First-principles data

PET-MAD-S 1.6 (machine-learned potential) gives CsW2N6 (Fd-3m) (at 5 GPa) a V/N of 16.6 Å3/atom.
LDA predicts that BiAlO3 (I4/mcm) (on the lattice of InAlO3) has a mh* (harmonic average over directions) of 1.069 mₑ.
rigid-ion Morse (force field) gives MgSiO3 (R3c) (-2.4% uniaxial strain along [1-100], other dimensions held) a lowest optical-branch frequency at the BZ center (negative for an imaginary mode) of 209.0 cm^-1.
HSE06 predicts that RuSe2 (Pa-3) has a theoretical band-gap energy of 1.08 eV. Measurements on RuSe2 (Pa-3) find a band gap of 0.9 eV.
GW (G₀W₀@PBE) gives hexagonal ordered MgCl1.5Br0.5 (P-6m2) a theoretical minimum direct band gap of 5.647 eV.
LDA predicts that 3R-molybdenum disulfide (R3m) (under biaxial strain of -1.5% in the (0001) plane) has a V/N of 16.5 Å3/atom. In experiments on unstrained MoS2 (R3m), the volume is 17.68 Å³/atom (diffraction).
r2SCAN predicts that a sheet of Ge2S3Se has a theoretical minimum direct band gap of 0.654 eV.
PBEsol predicts that rhombohedral scandium indium oxide (ScInO3) (R32) has a unit cell dimension a of 5.399 Å, a c-axis length of 14.45 Å, a density of 5.674 g/cm³, an average nearest-neighbor distance ⟨dNN⟩ of 2.093 Å, a distance from scandium to the closest atom in its first coordination shell of 2.066 Å and a longest Sc bond length in the first coordination shell of 2.183 Å.